DFT results

Crystal	Symmetry	System	Functional	Remark	Result	experiment
orthorhombic ordered PbTi0.5Zr0.5O3	No. 25	-	optB88-vdW	-	mean atomic volume 14 Å3/atom	-
Bi3SbTe6	-	two-dimensional structure, uniaxial strain εxx = +2%, x ∥ shortest lattice vector	SCAN	-	ionization potential 5.4 eV	-
rhombohedral ordered NiGe0.25Si0.75	No. 146	+0.5% (0001) biaxial strain	DFT (PBE)	-	density of states within about 0.2 eV of the Fermi energy 0.361 states/eV per atom; E_strain 0.445 meV atom⁻¹; avg. in-plane stress (+ = tension) 1.150 GPa	-
rhombohedral barium titanate	-	+3% (0001) biaxial strain	PET-OMAD-S (machine-learned potential)	-	mean atomic volume 13 Å3/atom	unstrained BaTiO3 (R3m): volume 12.85 Å³/atom (diffraction)
trigonal ordered ZnSe0.75Te0.25	No. 156	-	DFT-LDA	-	lowest zone-centre optic mode frequency (negative when imaginary) 36.00 1/cm	-
rhombohedral Nb5CN4	No. 166	at a pressure of 5 GPa	PET-MAD-S 1.6 (machine-learned potential)	-	mean atomic volume 11 Å3/atom	-
CdMg3O4	P3m1	-	PBEsol+D3	-	average electron effective mass 0.30 m0	-
orthorhombic W2MoN3	No. 71	-	DFT (PBE)	-	density of states within about 0.2 eV of the Fermi energy 0.614 states/eV per atom	-
hexagonal titanium aluminide	No. 187	+3% (0001) biaxial strain	MEAM (force field)	-	mean atomic volume 17 Å3/atom	-
tetragonal LiHgSnSb2	No. 115	-	PET-OMat-S (machine-learned potential)	without LO-TO splitting	highest Γ-point phonon frequency 210 1/cm	-
Ge3Si	P-4m2	-1% uniaxial strain along [001]	rev-vdW-DF2	-	mean atomic volume 23 Å3/atom	-
rhombohedral ordered Sc0.5In0.5N	No. 166	-	revTPSS	doubtful	average electron effective mass 0.20 m0	-
hexagonal AgAl4	No. 187	-2% (11-20) biaxial strain	revPBE	-	calculated E_gap 0.0 eV	-
monoclinic ordered Ba0.5Sr0.5Cd2Si2	No. 8	-	DFT (PBEsol)	-	unit-cell parameter a 12.18 Å; unit-cell parameter b 4.536 Å; lattice constant c 8.919 Å; density ρ 5.772 g/cm3; average nearest-neighbor distance ⟨dNN⟩ 2.736 Å; ∠(a, c) of the conventional cell 113.3 degrees	-
orthorhombic ThAu	No. 63	-	r2SCAN meta-GGA	-	unit-cell parameter a 3.852 Å; unit-cell parameter b 11.81 Å; lattice constant c 4.587 Å; density ρ 13.66 g/cm3; average nearest-neighbor distance ⟨dNN⟩ 3.018 Å; d_min(Au–first shell) 2.926 Å	-
SnSe2O6	P21/c	-	PBE0+D3(BJ)-ATM	-	calculated min. direct gap 5.619 eV	-
rhombohedral GaBAs2	No. 160	-	r2SCAN meta-GGA	-	lowest zone-centre optic mode frequency (negative when imaginary) 90.61 1/cm	-
monoclinic ordered Sc0.125Ga0.5Al0.375N	No. 6	-2% uniaxial deformation along [100]	DFT (PBEsol)	-	hole effective mass (harmonic mean over directions) 0.705 m0; E_strain 3.668 meV atom⁻¹; uniaxial normal stress (compression negative) -5.052 GPa	-
monoclinic Ti4V3N7	No. 12	+1% uniaxial deformation along [100]	PET-OMAD-S (machine-learned potential)	-	mean atomic volume 9 Å3/atom	-
Ge2Bi2S5	-	two-dimensional structure	HSE06 hybrid DFT	-	calculated E_gap 1.2 eV	-
tetragonal CoAgCuAl	No. 119	-1% (001) biaxial strain	DFT (PBEsol)	-	unit-cell parameter a 3.623 Å; lattice constant c 7.886 Å; density ρ 8.258 g/cm3; average nearest-neighbor distance ⟨dNN⟩ 2.562 Å; d_min(Ag–first shell) 2.562 Å; longest Ag–X distance (X = first-shell neighbor) 2.677 Å	-
In6PAs2Sb3	P3m1	-	DFT (PBEsol)	doubtful: the gap is so narrow that the bands may be crossed or inverted	calculated min. direct gap 0.042 eV	-
orthorhombic ordered Cd0.25Zn0.75Te	No. 38	-	DFT (PBE)	-	hole effective mass (harmonic mean over directions) 0.171 m0	-
B2 RuTi	Pm-3m	-	optB88-vdW	-	bulk elastic modulus 219 GPa	-
rhombohedral ordered GaSe0.5S0.5	No. 160	-	r2SCANh	-	calculated min. direct gap 2.032 eV	-
rhombohedral Cd2TiSnO6	No. 146	-1.6% (0001) biaxial strain	r2SCAN meta-GGA	-	strain component in the direction normal to (0001) 1.708 %	-
orthorhombic CuAuSn8	No. 21	-	DFT (PBE)	-	density ρ 7.873 g/cm3; average nearest-neighbor distance ⟨dNN⟩ 2.822 Å; unit-cell parameter a 6.551 Å; unit-cell parameter b 11.83 Å; lattice constant c 6.586 Å; mean bond length between the Cu site and its 8 nearest neighbours 2.812 Å	-
chalcopyrite silver indium sulfide	-	-3% biaxial strain in (110), no Poisson relaxation	SevenNet-l3i5 (machine-learned potential)	-	lowest zone-centre optic mode frequency (negative when imaginary) 23.51 1/cm	-
hexagonal AuScO2	No. 194	+1.5% (0001) biaxial strain	DFT-LDA	-	calculated min. direct gap 1.942 eV	-
orthorhombic MnCoPt2	No. 47	-	DFT (PBE)	-	mean atomic volume 14 Å3/atom	-
rhombohedral NiBrI	No. 160	+3% (0001) biaxial strain	PBE+D3(BJ)	-	unit-cell parameter a 3.897 Å; lattice constant c 17.93 Å; density ρ 5.607 g/cm3; average nearest-neighbor distance ⟨dNN⟩ 2.646 Å; d_min(I–first shell) 2.692 Å; longest I–X distance (X = first-shell neighbor) 2.692 Å	-
tetragonal ScTiN2	No. 123	at a pressure of 15 GPa	PET-OMat-S (machine-learned potential)	without LO-TO splitting	highest Γ-point phonon frequency 642 1/cm	-